Task: estimate the GGA-PBE result for MgFeNi3Al5 (P3m1).
Answer: lattice parameter along the a axis 4.064 angstrom and unit-cell edge length c 10.10 angstrom

Task: estimate the GGA-PBE result for RbLaHfZrO6 (Cm).
Answer: lattice parameter along the a axis 5.910 angstrom, unit-cell edge length b 5.863 angstrom, unit-cell edge length c 8.352 angstrom, crystal density 6.772 g/cm3, mean nearest-neighbor separation 2.200 angstrom and conventional unit cell angle β 90.02 °

Task: estimate the DFT-LDA result for HfTi3AlN3 (P-3m1).
Answer: lattice parameter along the a axis 2.995 angstrom, unit-cell edge length c 23.50 angstrom, crystal density 7.116 g/cm3, mean nearest-neighbor separation 2.180 angstrom, minimum first-shell distance around Ti 2.049 angstrom and distance from titanium to the furthest atom in its first coordination sphere 2.120 angstrom

Q: What does r²SCAN give for Fe7Mo (P-6m2) (at 4 GPa)?
A: The lattice parameter along the a axis is 4.961 angstrom, the unit-cell edge length c is 3.934 angstrom, the crystal density is 9.642 g/cm3, the mean nearest-neighbor separation is 2.398 angstrom and the average distance from the Mo site to its 12 nearest neighbors is 2.480 angstrom.

Q: What does r2SCAN+D3(BJ) give for Hf2ZrTiS2Se6 (Cm) (-0.75% biaxial strain in the (100) plane)?
A: The lattice parameter along the a axis is 25.25 angstrom, the unit-cell edge length b is 3.649 angstrom, the unit-cell edge length c is 6.316 angstrom, the crystal density is 6.092 g/cm3, the mean nearest-neighbor separation is 2.576 angstrom and the minimum first-shell distance around Hf is 2.527 angstrom.

Q: What does GGA-PBE give for ordered Hf0.25Zr0.75O2 (I-42m) (+2.25% biaxial strain in the (001) plane)?
A: The lattice parameter along the a axis is 5.230 angstrom, the unit-cell edge length c is 10.46 angstrom, the crystal density is 6.737 g/cm3, the mean nearest-neighbor separation is 2.096 angstrom and the εzz (z normal to the (001) plane) is -0.814 %.

Q: What does GGA-PBE give for BVSi2 (R3m) (at 4 GPa)?
A: The lattice parameter along the a axis is 2.981 angstrom, the unit-cell edge length c is 18.96 angstrom, the crystal density is 4.028 g/cm3, the mean nearest-neighbor separation is 2.211 angstrom, the minimum first-shell distance around B is 2.083 angstrom and the distance from boron to the furthest atom in its first coordination sphere is 2.134 angstrom.

In the lab, ZnO (zincite, P63mc) shows a density of 5.68 g/cm³ (specific gravity).
Q: What does DFT-LDA give for ZnO (P42/mnm)?
A: The lattice parameter along the a axis is 5.458 angstrom, the unit-cell edge length c is 3.214 angstrom, the crystal density is 5.647 g/cm3 and the mean nearest-neighbor separation is 1.919 angstrom.

Q: What does PBE+U give for CaFeGeO4 (Pnma)?
A: The lattice parameter along the a axis is 11.44 angstrom, the unit-cell edge length b is 6.496 angstrom and the unit-cell edge length c is 5.114 angstrom.

In the lab, SiO2 (Cc) shows a = 18.54, b = 4.99, c = 23.83 Å (X-ray diffraction, on the paper's own axes) and a density of 2.26 g/cm³ (low tridymite (monoclinic)).
Q: What does r²SCAN give for SiO2 (silica) (Cc)?
A: The lattice parameter along the a axis is 5.077 angstrom, the unit-cell edge length b is 8.609 angstrom, the unit-cell edge length c is 8.270 angstrom, the crystal density is 2.209 g/cm3, the mean nearest-neighbor separation is 1.608 angstrom and the conventional unit cell angle β is 92.04 °.

Task: estimate the GGA-PBE result for GaAlO3 (Cm) (-3% biaxial strain in the (001) plane).
Answer: lattice parameter along the a axis 11.86 angstrom, unit-cell edge length b 2.921 angstrom, unit-cell edge length c 5.880 angstrom, crystal density 4.856 g/cm3, mean nearest-neighbor separation 1.830 angstrom and minimum first-shell distance around O 1.774 angstrom

Q: What does GGA-PBE give for Ga4P3As (Cm) (+1.5% uniaxial strain along [010])?
A: The lattice parameter along the a axis is 13.03 angstrom, the unit-cell edge length b is 3.995 angstrom, the unit-cell edge length c is 6.783 angstrom, the crystal density is 4.272 g/cm3, the mean nearest-neighbor separation is 2.394 angstrom and the minimum first-shell distance around P is 2.373 angstrom.

Q: What does GGA-PBE give for Ca3Zn6As3BiP2 (P31m) (-0.8% uniaxial strain along [11-20])?
A: The lattice parameter along the a axis is 7.292 angstrom, the unit-cell edge length c is 7.099 angstrom, the crystal density is 5.148 g/cm3, the mean nearest-neighbor separation is 2.592 angstrom, the minimum first-shell distance around Zn is 2.432 angstrom and the distance from zinc to the furthest atom in its first coordination sphere is 2.941 angstrom.

In experiments on Ca5Ga2As6 (Pbam), a = 11.357, b = 13.224, c = 4.138 Å (diffraction, on the paper's own axes). In experiments on unstrained Ca5Ga2As6 (orthorhombic, Pbam), the density is 4.11 g/cm³ (directly measured).
Q: What does r²SCAN give for Ca5Ga2As6 (Pbam) (+1.2% biaxial strain in the (100) plane)?
A: The lattice parameter along the a axis is 11.33 angstrom, the unit-cell edge length b is 13.34 angstrom, the unit-cell edge length c is 4.203 angstrom, the crystal density is 4.127 g/cm3, the mean nearest-neighbor separation is 2.698 angstrom and the minimum first-shell distance around Ga is 2.475 angstrom.

Task: estimate the r²SCAN result for Hf2V2CN3 (C2/m).
Answer: lattice parameter along the a axis 10.29 angstrom, unit-cell edge length b 3.094 angstrom, unit-cell edge length c 5.307 angstrom, crystal density 10.21 g/cm3, mean nearest-neighbor separation 2.077 angstrom and conventional unit cell angle β 99.18 °

Q: What does GGA-PBEsol give for Co3NiGe4 (R3)?
A: The lattice parameter along the a axis is 6.478 angstrom, the unit-cell edge length c is 7.963 angstrom, the crystal density is 9.055 g/cm3, the mean nearest-neighbor separation is 2.369 angstrom, the minimum first-shell distance around Co is 2.362 angstrom and the distance from cobalt to the furthest atom in its first coordination sphere is 2.844 angstrom.

Task: estimate the r²SCAN result for ordered In0.75Ga0.25Te (I422).
Answer: lattice parameter along the a axis 8.472 angstrom, unit-cell edge length c 7.184 angstrom, crystal density 5.956 g/cm3, mean nearest-neighbor separation 3.018 angstrom, minimum first-shell distance around Te 2.830 angstrom and distance from tellurium to the furthest atom in its first coordination sphere 2.830 angstrom

Task: estimate the r²SCAN result for SrAl2SnO6 (I-42m).
Answer: lattice parameter along the a axis 5.286 angstrom, unit-cell edge length c 7.387 angstrom, crystal density 5.733 g/cm3 and mean nearest-neighbor separation 1.980 angstrom

Q: What does PBE+U give for Gd2Fe15Ga2C3 (R-3m)?
A: The lattice parameter along the a axis is 8.698 angstrom and the unit-cell edge length c is 12.57 angstrom.

Task: estimate the r²SCAN result for ordered TiGe0.5Si1.5 (C222) (+0.75% uniaxial strain along [001]).
Answer: lattice parameter along the a axis 4.833 angstrom, unit-cell edge length b 8.333 angstrom, unit-cell edge length c 8.654 angstrom, crystal density 4.814 g/cm3, mean nearest-neighbor separation 2.546 angstrom and minimum first-shell distance around Ti 2.558 angstrom

Task: estimate the GGA-PBEsol result for Sr2HfMnO6 (P4/mmm) (-2.4% biaxial strain in the (001) plane) (remark: not the ground state).
Answer: lattice parameter along the a axis 3.893 angstrom, unit-cell edge length c 7.888 angstrom, crystal density 7.011 g/cm3, mean nearest-neighbor separation 2.065 angstrom, minimum first-shell distance around Hf 1.946 angstrom and distance from hafnium to the furthest atom in its first coordination sphere 2.088 angstrom

When Ag (Fm-3m) at ambient pressure is measured, the density is 10.5 g/cm³ (bulk).
Q: What does r²SCAN give for Ag (R-3m) (at 8 GPa)?
A: The lattice parameter along the a axis is 2.847 angstrom, the unit-cell edge length c is 20.86 angstrom, the crystal density is 11.01 g/cm3, the mean nearest-neighbor separation is 2.841 angstrom, the minimum first-shell distance around Ag is 2.841 angstrom and the distance from silver to the furthest atom in its first coordination sphere is 2.847 angstrom.

Task: estimate the PBE+D3(BJ) result for Mo2SSe3 (P-3m1) (+0.8% biaxial strain in the (0001) plane).
Answer: lattice parameter along the a axis 3.270 angstrom, unit-cell edge length c 25.07 angstrom, crystal density 6.593 g/cm3, mean nearest-neighbor separation 2.492 angstrom, minimum first-shell distance around Mo 2.419 angstrom and distance from molybdenum to the furthest atom in its first coordination sphere 2.534 angstrom

Task: estimate the r²SCAN result for Sr2ZrHfO6 (P4/mmm) (at 4 GPa).
Answer: lattice parameter along the a axis 4.098 angstrom, unit-cell edge length c 8.197 angstrom, crystal density 6.527 g/cm3, mean nearest-neighbor separation 2.212 angstrom, minimum first-shell distance around Zr 2.049 angstrom and distance from zirconium to the furthest atom in its first coordination sphere 2.065 angstrom

Task: estimate the r²SCAN result for Pd5IrGeSi2 (Amm2) (+3% biaxial strain in the (010) plane).
Answer: lattice parameter along the a axis 3.828 angstrom, unit-cell edge length b 10.51 angstrom, unit-cell edge length c 6.731 angstrom, crystal density 10.46 g/cm3, mean nearest-neighbor separation 2.424 angstrom and minimum first-shell distance around Si 2.312 angstrom

Q: What does PBE+D3(BJ) give for Sb4Al2P3As3 (P3m1)?
A: The lattice parameter along the a axis is 3.871 angstrom, the unit-cell edge length c is 25.49 angstrom, the crystal density is 4.311 g/cm3, the mean nearest-neighbor separation is 2.534 angstrom, the minimum first-shell distance around Sb is 2.617 angstrom and the distance from antimony to the furthest atom in its first coordination sphere is 2.701 angstrom.

Task: estimate the GGA-PBEsol result for ScTaP2 (P-3m1).
Answer: lattice parameter along the a axis 3.605 angstrom, unit-cell edge length c 12.05 angstrom, crystal density 7.045 g/cm3, mean nearest-neighbor separation 2.529 angstrom, minimum first-shell distance around Sc 2.560 angstrom and distance from scandium to the furthest atom in its first coordination sphere 2.677 angstrom

Q: What does r²SCAN give for Nb6BC3 (Amm2)?
A: The lattice parameter along the a axis is 3.226 angstrom, the unit-cell edge length b is 8.818 angstrom, the unit-cell edge length c is 8.595 angstrom, the crystal density is 8.208 g/cm3 and the mean nearest-neighbor separation is 2.322 angstrom.

Task: estimate the GGA-PBEsol result for SnGeSi2O8 (Imm2) (+1% biaxial strain in the (010) plane).
Answer: lattice parameter along the a axis 6.226 angstrom, unit-cell edge length b 6.296 angstrom, unit-cell edge length c 5.805 angstrom, crystal density 5.480 g/cm3, mean nearest-neighbor separation 1.816 angstrom and minimum first-shell distance around O 1.770 angstrom

Task: estimate the GGA-PBE result for ordered Ru3Ge0.5Si0.5 (P4/mmm).
Answer: lattice parameter along the a axis 3.834 angstrom, unit-cell edge length c 7.515 angstrom, crystal density 10.63 g/cm3 and mean nearest-neighbor separation 2.665 angstrom

Q: What does GGA-PBEsol give for BaHg2Si2Se7 (Pc) (+3% biaxial strain in the (001) plane)?
A: The lattice parameter along the a axis is 7.319 angstrom, the unit-cell edge length b is 7.790 angstrom, the unit-cell edge length c is 14.29 angstrom, the crystal density is 5.331 g/cm3, the mean nearest-neighbor separation is 2.423 angstrom and the minimum first-shell distance around Hg is 2.512 angstrom.

Q: What does PBE+D3(BJ) give for Bi4O4Cl3Br (Amm2)?
A: The lattice parameter along the a axis is 3.914 angstrom, the unit-cell edge length b is 7.827 angstrom, the unit-cell edge length c is 15.07 angstrom, the crystal density is 7.812 g/cm3, the mean nearest-neighbor separation is 2.581 angstrom and the minimum first-shell distance around Cl is 3.047 angstrom.